Zr2S3Se [Fmm2], at 12 GPa; vdW-DF3-opt2; density of states within about 0.2 eV of the Fermi level 0.424 states/eV per atom
L10 FePt [P4/mmm]; v2-sregTM; density of states within about 0.2 eV of the Fermi level 0.601 states/eV per atom; mean Fermi velocity 5.428 10⁵ m/s; spin polarisation near the Fermi level -38.98 %; largest spin moment on one atom 2.956 μB; vs measured: ordered moment = 2.8 μB (for Fe, by neutron diffraction, on a bulk sample)
BeSnPbSe3 [I4mm]; PET-OMAD-S (machine-learned potential); formation energy -0.33 eV/atom
La4Mg3Ge [P4/mmm], +0.5% biaxial strain in the (110) plane; r2SCAN; volume 30.3 Å³/atom
IrSm5LaSe2 [Amm2], on the lattice of LaLu5IrSe2; PBEsol; mean distance to the nearest neighbour 2.904 Å; mean distance from the Sm site to its first shell of neighbours 2.955 Å
ZrYN2 [P4/mmm]; PET-OMat-S (machine-learned potential) (remark: without LO-TO splitting); highest zone-center phonon frequency 508 cm-1
Cs2MgSnTe4 [I-42m]; HSE06; volume 40.6 Å³/atom
TlHf2N [R3m]; r2SCAN; density 14.14 g/cm³; mean distance to the nearest neighbour 2.453 Å; lattice constant a 3.247 Å; lattice constant c 22.19 Å; mean distance from the Tl site to its 12 nearest neighbours 3.171 Å